Calculated properties

1. trigonal Na2O9Sn4 (No. 165): r2SCAN atomic volume 12 Å³/atom
2. monoclinic CdCu2GeSSe3 (No. 8): HSE06 atomic volume 23 Å³/atom
3. rhombohedral Bi6O12Te (No. 148): r2SCAN atomic volume 16 Å³/atom
4. rhombohedral Se4Sn3 (No. 166): r2SCAN+rVV10 atomic volume 26 Å³/atom
5. tetragonal GeHgNa2Te4 (No. 121): HSEsol atomic volume 29 Å³/atom
6. monoclinic sodium manganese orthosilicate (Na2MnSiO4) (No. 7): r2SCAN atomic volume 13 Å³/atom
7. orthorhombic Ga3Pr3Pt8 (No. 71): r2SCAN atomic volume 19 Å³/atom
8. orthorhombic CdHg2STe2 (No. 36): r2SCAN+rVV10 atomic volume 31 Å³/atom
9. orthorhombic BaLa2Ru (No. 59): r2SCAN atomic volume 39 Å³/atom
10. monoclinic C2FeSc2 (No. 12): r2SCAN atomic volume 13 Å³/atom
11. stannite-type Cu2SiTe4Zn: r2SCAN+rVV10 atomic volume 26 Å³/atom
12. Sr3Pd2 (R-3): r2SCAN+rVV10 atomic volume 30 Å³/atom
13. rhombohedral LiMg6 (No. 148): r2SCAN atomic volume 22 Å³/atom
14. trigonal GeHgTe (No. 156): r2SCAN+rVV10 atomic volume 27 Å³/atom
15. orthorhombic C7Mo2Sc5 (No. 71): r2SCAN atomic volume 12 Å³/atom
16. chalcopyrite magnesium germanium diarsenide: vdW-DF-cx atomic volume 25 Å³/atom
17. rhombohedral sodium metaborate (NaBO2) (No. 167): r2SCAN atomic volume 11 Å³/atom; vs experiment: volume = 11.08 Å³/atom (diffraction)
18. monoclinic Ba3Cu2O10PtY2 (No. 12): r2SCAN+U atomic volume 14 Å³/atom; vs experiment: volume = 14.38 Å³/atom (diffraction)
19. double perovskite yttrium nickel manganite: r2SCAN+U atomic volume 11 Å³/atom
20. Cu2BeGeS4 (I-4): r2SCAN atomic volume 17 Å³/atom
21. double perovskite LaMgNaO6W (No. 12): r2SCAN atomic volume 12 Å³/atom; vs experiment: volume = 12.05 Å³/atom (diffraction)
22. monoclinic LaNb7O12 (No. 14): r2SCAN+rVV10 atomic volume 12 Å³/atom
23. Ca4AsCl5 (Cmmm): r2SCANh atomic volume 28 Å³/atom
24. orthorhombic F4SrZn (No. 36): r2SCAN+rVV10 atomic volume 13 Å³/atom; vs experiment: F4SrZn (I41/a): volume = 14.42 Å³/atom (diffraction)
25. triclinic Hf3O8Sn (No. 2): HSE06 atomic volume 12 Å³/atom
26. cubic BIr6Mg2 (No. 225): r2SCAN atomic volume 14 Å³/atom
27. T′-phase samarium copper oxide: r2SCAN atomic volume 13 Å³/atom
28. orthorhombic O10Sn2Ti3 (No. 35): r2SCANh atomic volume 11 Å³/atom
29. rhombohedral MgSb2Te4 (No. 166): HSE06 atomic volume 32 Å³/atom
30. tetragonal ordered Zr0.5Ti1.5Ge (No. 107): r2SCAN atomic volume 17 Å³/atom
31. cubic Cs2HgTe (No. 225): r2SCAN+rVV10 atomic volume 43 Å³/atom
32. hexagonal CoIn (No. 191): revTPSS atomic volume 17 Å³/atom